Computed values

formula  space group  system  functional  remark  result  experimental value
3C-carborundum  F-43m, cubic  -  HSE06@PBE  -  calculated smallest direct gap 5.746 eV  smallest direct gap = 6.0 eV (cubic, 300 K)
rock-salt calcium sulphide(110)  Fm-3m, cubic  10.0 Å film  HSE03  -  electron affinity 2.00 eV  -
Sb4Se3Te3  -  S substitutional on Se (S_Se) (6-fold site) in a sheet, 1 in 6  DFT (PBEsol)  -  ionization potential 4.99 eV  -
GeSi7  R3m, rhombohedral  Co substitutional on Si (Co_Si) (site 7 of 7), 1 in 28  TPSS  doubtful: the moment doesn't fit the electron count, so bands are partly filled on this k-mesh  net spin moment of the cell 0.795 μB; largest spin moment on one atom 0.477 μB  -
LiFeSSe(11-20)  P3m1, trigonal  5.3 Å film  r2SCAN meta-GGA  doubtful  work function 5.04 eV  -
CuCrAsBr(11-20)  R3m, rhombohedral  7.4 Å film  PET-OMat-S (machine-learned potential)  -  surface energy 0.11 J/m²  -
Nb2SeS3Br4  Cm, monoclinic  ultrathin sheet, 2 layers  r²SCAN+D3(BJ)  -  ionization potential 5.77 eV  -
LaCo2B2  I4/mmm, tetragonal  -  MACE-MPA-0 (machine-learned potential)  -  formation energy -0.49 eV per atom  -
RbLaAu4O8  I-4  neutral Au interstitial, 28-atom cell, from the pure elements  DFT-LDA  doubtful: it includes the strain energy of another functional's geometry  formation energy 3.86 eV  -
rock-salt tin monotelluride(001)  Fm-3m, cubic  16.0 Å film  DFT (PBE)  -  mean distance to the nearest neighbour 3.067 Å; distance between the film's outermost nuclei 12.77 Å; shortest distance between two atoms 3.005 Å  -
Ga2AlAs3(11-20)  P3m1, trigonal  10.0 Å film  r2SCAN meta-GGA  -  calculated band gap 1.09 eV  -
Al4Te2SeS  -  ultrathin sheet  optB86b-vdW  doubtful: it includes the strain energy of another functional's geometry  energy of mixing from Al2TeSe and Al2TeS as such sheets -0.841 meV/atom  -
CdHgSeTe(11-20)  R3m, rhombohedral  6.8 Å film  DFT (PBE)  -  electron affinity 4.22 eV  -
TaNb2N3  Amm2, orthorhombic  -  r2SCAN meta-GGA  -  volume 10.8 Å³ per atom  -
delta′-niobium mononitride  -  -  rev-vdW-DF2  -  density of states within about 0.2 eV of the Fermi level 0.198 states/eV per atom; mean Fermi velocity 4.693 10⁵ m/s  -
WSeTe  P6_3mc, hexagonal  vanadium substitutional on W, under -1.5% of biaxial strain in the (0001) plane, 1 in 8  PET-OMat-S+D3(BJ) (machine-learned potential)  -  substitution energy -0.73 eV  -
yttrium orthotantalate (YTaO4)  P2_1/c, monoclinic  -  DFT (PBE)  doubtful  hole mass (harmonic mean over directions) 2.215 m_e  -
Cs2MnTe2  C2/c, monoclinic  neutral H in an interstitial position (H_i), 30-atom cell  r2SCAN meta-GGA  -  largest shift of a host atom 0.303 Å  -
Ge2BiSb3Te5Se3  Cm, monoclinic  -  DFT (PBEsol)  -  density 6.325 g/cm³; mean distance to the nearest neighbour 2.732 Å; lattice constant a 13.02 Å; lattice constant b 5.930 Å; lattice constant c 11.88 Å; β of the conventional cell 114.2 °  -
bcc elemental sodium  -  -  DFT (PBE)  -  volume 36.5 Å³ per atom  volume = 39.49 Å³/atom (293 K, diffraction)
ZrBeSi  P6_3/mmc, hexagonal  In substitutional on Si (In_Si), 1 in 8  DFT (PBEsol)  -  substitution energy 2.21 eV  -
HfTi3AuZn  Cm, monoclinic  -  optB88-vdW  -  density of states within about 0.4 eV of the Fermi level 0.764 states/eV per atom  -
NbWS4  P-6m2  -  GFN1-xTB (tight binding)  -  density of states within about 0.4 eV of the Fermi level 0.496 states/eV per atom  -
tetragonal spinel dizinc titanate  -  -  DFT (PBE)  -  calculated widest gap near the Fermi level 2.349 eV; calculated gap between filled and empty levels 2.349 eV  Zn2TiO4 (cubic inverse spinel, Fd-3m): optical gap = 3.56 eV (direct Tauc plot, phase assigned within multiphase powder, diffuse reflectance Tauc plot)
tantalum(V) oxide (Ta2O5)  Pmmn, orthorhombic  (010) face, 6.5 Å film  HSE06@PBE  -  calculated band gap 3.79 eV  bulk Ta2O5 (phase not stated): band gap = 3.85 eV (crystalline)
Hf3S4Se2  C2/m, monoclinic  ultrathin sheet, 1 layer  DFT-LDA  -  electron affinity 5.42 eV  -
CuSnP2(110)  I-42d, tetragonal  5.9 Å film  DFT-LDA  -  density of states within about 0.2 eV of the Fermi level 0.472 states/eV per atom  -
Bi2Sb2Se3Te3  Pm  sheet, 2 layers  PBE+D4  doubtful  ionization potential 4.74 eV  -
MgPbS2  Pmmn  (010) surface, 11.4 Å film  DFT (PBEsol)  -  calculated smallest direct gap 1.761 eV  -
IrPd2NiGe2(001)  P-4m2, tetragonal  19.3 Å film  DFT-LDA  -  density of states within about 0.2 eV of the Fermi level 0.480 states/eV per atom  -
InGaPAs(11-20)  P3m1, trigonal  6.2 Å film  DFT (PBEsol)  -  ionization potential 5.42 eV  -
zinc-blende BP  F-43m  (110) surface, 6.4 Å film  r²SCAN+D3(BJ)  doubtful: it includes the strain energy of another functional's geometry  surface energy 2.33 J/m²  -